Calculated properties

Within DFT (PBE), Ca2Ni7ZnP3 (I-4m2, #119) is found to have a cell length a of 3.878 Å and a unit-cell parameter c of 24.12 Å.

Ge2Ga2S5 (P-3m1, #164) was studied in rev-vdW-DF2, where its cell length a equals 3.657 Å, its unit-cell parameter c equals 15.01 Å, its density equals 4.253 g/cc and its average nearest-neighbor distance equals 2.524 Å.

CdZnGa4O8 (F-43m, #216) (at 20 GPa) was studied in DFT (r2SCAN), where its cell length a equals 8.260 Å, its density equals 6.891 g/cc and its average nearest-neighbor distance equals 1.945 Å.

Ba2HfZrO6 (P4/mmm, #123) was studied in DFT (PBE), where its cell length a equals 4.216 Å, its unit-cell parameter c equals 8.434 Å, its density equals 7.091 g/cc and its average nearest-neighbor distance equals 2.280 Å.

Ba2LaAg5S6 (C2/m, #12) (+2.4% (001) biaxial strain) was studied in DFT (PBEsol), where its cell length a equals 14.11 Å, its b equals 4.326 Å, its unit-cell parameter c equals 10.84 Å, its density equals 5.763 g/cc, its average nearest-neighbor distance equals 2.610 Å and its minimum first-shell distance around Ag equals 2.392 Å. In the lab, Ba2LaAg5S6 (C2/m) shows a = 13.909, b = 4.229, c = 11.213 Å (single crystal, 115 K, single-crystal X-ray diffraction, on the paper's own axes).

Within DFT (PBEsol), Zr3Mn8Si (P3m1, #156) (spin-paired calculation) is found to have a cell length a of 4.776 Å, a unit-cell parameter c of 7.926 Å, a density of 7.862 g/cc and an average nearest-neighbor distance of 2.474 Å.

Within DFT (PBE), InGaPSb (Pmm2, #25) is found to have a cell length a of 4.254 Å, a b of 4.314 Å, a unit-cell parameter c of 6.129 Å, a density of 4.980 g/cc and an average nearest-neighbor distance of 2.559 Å.

Al3GaTe4 (I422, #97) (at 3 GPa) was studied in DFT (PBEsol), where its cell length a equals 7.733 Å, its unit-cell parameter c equals 6.482 Å, its density equals 5.664 g/cc, its average nearest-neighbor distance equals 2.781 Å, its minimum first-shell distance around Al equals 2.628 Å and its distance from aluminum to the furthest atom in its first coordination sphere equals 3.247 Å.

Within DFT (PBEsol), LuRhCo (Imma, #74) (-1.5% (001) biaxial strain) is found to have a cell length a of 4.800 Å, a b of 5.181 Å, a unit-cell parameter c of 7.276 Å, a density of 12.36 g/cc, an average nearest-neighbor distance of 2.600 Å and a minimum first-shell distance around Rh of 2.535 Å.

ZnSnPAs (I212121) (-1.5% uniaxial strain along [001]) was studied in DFT (PBEsol), where its cell length a equals 5.740 Å, its b equals 5.767 Å, its unit-cell parameter c equals 11.35 Å, its density equals 5.129 g/cc, its average nearest-neighbor distance equals 2.425 Å and its minimum first-shell distance around As equals 2.443 Å.

Ga4PAs3 (Cm) was studied in DFT (PBE), where its cell length a equals 13.33 Å, its b equals 4.023 Å, its unit-cell parameter c equals 6.960 Å, its density equals 4.831 g/cc, its average nearest-neighbor distance equals 2.437 Å and its lattice parameter β (conventional cell) equals 100.1 °.

baddeleyite-type NbNO (-3% uniaxial strain parallel to [001]) was studied in DFT (PBE), where its cell length a equals 5.020 Å, its b equals 5.092 Å, its unit-cell parameter c equals 5.055 Å, its density equals 6.408 g/cc, its average nearest-neighbor distance equals 2.015 Å and its minimum first-shell distance around Nb equals 1.998 Å. Measurements on NbNO (P21/c) find a = 4.97, b = 5.033, c = 5.193 Å (298 K, X-ray diffraction, on the paper's own axes).

Within rVV10, Sn3S4Se2 (P-3m1, #164) is found to have a cell length a of 3.805 Å, a unit-cell parameter c of 17.73 Å, a density of 4.797 g/cc and an average nearest-neighbor distance of 2.667 Å.

TiPt2Se6 (P-3m1, #164) (+1.2% (0001) biaxial strain) was studied in PBE+D3(BJ), where its cell length a equals 3.731 Å, its unit-cell parameter c equals 15.46 Å, its density equals 8.121 g/cc, its average nearest-neighbor distance equals 2.543 Å, its minimum first-shell distance around Ti equals 2.600 Å and its distance from titanium to the furthest atom in its first coordination sphere equals 2.600 Å.

Within DFT (PBE), MoCr2Si6 (C222, #21) (-2.4% (001) biaxial strain) is found to have a cell length a of 4.397 Å, a b of 7.569 Å, a unit-cell parameter c of 6.529 Å, a density of 5.632 g/cc, an average nearest-neighbor distance of 2.482 Å and a minimum first-shell distance around Si of 2.460 Å.

Within DFT (r2SCAN), YRe2SiC (Cmcm) (+1.5% uniaxial strain along [001]) is found to have a cell length a of 3.915 Å, a b of 10.83 Å, a unit-cell parameter c of 7.365 Å, a density of 10.66 g/cc, an average nearest-neighbor distance of 2.207 Å and a minimum first-shell distance around Si of 2.483 Å.

Within DFT (PBE), SnGeC14 (P-4m2) (+1% biaxial strain in the (001) plane) is found to have a cell length a of 5.633 Å, a unit-cell parameter c of 3.929 Å, a density of 4.788 g/cc, an average nearest-neighbor distance of 1.679 Å, a minimum first-shell distance around Sn of 1.955 Å and a distance from tin to the furthest atom in its first coordination sphere of 1.955 Å.

Within PBE+D3(BJ), SnPtS4 (P3m1) (-1.6% uniaxial strain along [11-20]) is found to have a cell length a of 3.603 Å, a unit-cell parameter c of 10.99 Å, a density of 6.003 g/cc, an average nearest-neighbor distance of 2.472 Å, a minimum first-shell distance around S of 2.390 Å and a distance from sulfur to the furthest atom in its first coordination sphere of 2.572 Å.

Si5GeN8 (Pm, #6) (-0.75% (001) biaxial strain) was studied in DFT (PBE), where its cell length a equals 7.661 Å, its b equals 2.932 Å, its unit-cell parameter c equals 7.759 Å, its density equals 3.558 g/cc, its average nearest-neighbor distance equals 1.745 Å and its minimum first-shell distance around Si equals 1.724 Å.

GeSi3C3Sn (P3m1) was studied in DFT (PBEsol), where its cell length a equals 3.345 Å, its unit-cell parameter c equals 11.48 Å, its density equals 4.652 g/cc and its average nearest-neighbor distance equals 1.985 Å.

CsOs2O6 (Fd-3m) (at 12 GPa) was studied in DFT (r2SCAN), where its cell length a equals 9.916 Å, its density equals 8.303 g/cc, its average nearest-neighbor distance equals 2.007 Å, its minimum first-shell distance around Os equals 1.877 Å, its distance from osmium to the furthest atom in its first coordination sphere equals 1.877 Å and its volumetric change equals -6.775 %. Measurements on CsOs2O6 (β-pyrochlore, Fd-3m) at ambient pressure find a = 10.149 Å.

InGaS2 (R3m, #160) (-1% (0001) biaxial strain) was studied in PBE+D3(BJ), where its cell length a equals 3.686 Å, its unit-cell parameter c equals 23.77 Å, its density equals 4.431 g/cc, its average nearest-neighbor distance equals 2.432 Å, its minimum first-shell distance around Ga equals 2.369 Å and its distance from gallium to the furthest atom in its first coordination sphere equals 2.624 Å.

Within PBE+D3(BJ), WS2 (P6_3/mmc, #194) (+1.5% uniaxial strain parallel to [1-100]) is found to have a cell length a of 3.187 Å, a unit-cell parameter c of 12.11 Å, a density of 7.803 g/cc, an average nearest-neighbor distance of 2.407 Å, a minimum first-shell distance around W of 2.407 Å and a distance from tungsten to the furthest atom in its first coordination sphere of 2.419 Å. As measured, unstrained WS2 (2H, P63/mmc) has a = 3.154 Å. As measured, unstrained WS2 (C7, P63/mmc) has a density of 7.5 g/cm³.

Cd6HgTe7 (R3m, #160) was studied in DFT (PBE), where its cell length a equals 4.693 Å, its unit-cell parameter c equals 80.38 Å, its density equals 5.746 g/cc, its average nearest-neighbor distance equals 2.871 Å, its minimum first-shell distance around Te equals 2.870 Å and its distance from tellurium to the furthest atom in its first coordination sphere equals 2.884 Å.